Computed values

Compound, Space group, System, Theory, Remark, Result, lab value
HgVC4N4S4, I-4, -, MS-B86bl, doubtful: it includes the strain energy of another functional's geometry, enthalpy of formation 0.15 eV/atom, -
tetragonal NiIrCu6, "P4/mmm, #123", -, HSE06, -, computed band gap 0.00 eV, -
orthorhombic Hf2TaSi2Ge, "Cmmm, #65", -, PBEsol, -, cell volume per atom 16.8 Å³/atom, -
X2-Sc2SiO5, "C2/c, #15", -, r2SCAN, -, unit-cell parameter a 13.71 Å; b-axis lattice constant 6.438 Å; unit-cell parameter c 9.984 Å; crystallographic density Dx 3.486 g/cm³; average nearest-neighbor distance 1.773 Å; angle between the a and c axes of the conventional cell 121.1 deg, density 3.49 g/cm³
monoclinic LuInCl6, "C2/c, #15", -, v2-sregTM, doubtful, directional harmonic mean hole mass ⟨1/mh*⟩⁻¹ 1.466 m₀, -
C7H4BrNS, P21, at 3 GPa, rVV10, -, directional harmonic mean hole mass ⟨1/mh*⟩⁻¹ 2.115 m₀, -
tetragonal Nb5Se4, "I4/m, #87", -, r²SCAN+D3(BJ), -, enthalpy of formation -0.82 eV/atom, -
orthorhombic HfSiO4, "Cmmm, #65", -, AM05, -, electron effective mass 0.51 m₀, -
monoclinic MgCd3TeSe3, "Cm, #8", -, r2SCAN, -, electron effective mass 0.13 m₀, -
hexagonal Fe3ZnGe2, "P6/mmm, #191", -, LDA, doubtful: it includes the strain energy of another functional's geometry, enthalpy of formation -0.11 eV/atom, -
orthorhombic Cd2SnGeAs4, "Ama2, #40", -, r2SCAN, -, N(E) within ~0.4 eV of EF 0.185 states/eV per atom, -
monoclinic TaAs2, "C2/m, #12", -, r2SCAN, -, unit-cell parameter a 9.370 Å; b-axis lattice constant 3.420 Å; unit-cell parameter c 7.802 Å; crystallographic density Dx 10.13 g/cm³; average nearest-neighbor distance 2.602 Å; angle between the a and c axes of the conventional cell 119.8 deg, "a = 9.329, b = 3.385, c = 7.753 Å (powder XRD, on the paper's own axes), density 10.34 g/cm³ (NbAs2 type, X-ray density, X-ray diffraction)"
tetragonal Ta2Se, "P4/nmm, #129", "biaxial ε∥ = -3%, (001) plane", r²SCAN+D3(BJ), doubtful, strain energy per atom 39.09 meV per atom, -
trigonal Cr2TiW2N5, "P3m1, #156", "(0001) biaxial strain, ε∥ = +2%, ε⊥ = 0", PBEsol, -, magnetization M 0.18 μ_B/atom, -
trigonal Mg4Ta2O9, "P3, #143", -, r2SCAN, doubtful: it includes the strain energy of another functional's geometry, ΔE relative to the P-3c1 ordered structure (50% unlike pairs) 312.7 meV per atom, -
Be3HgS4, P-43m, on the lattice of Be3HgSe4, SCAN, -, electron effective mass 0.21 m₀, -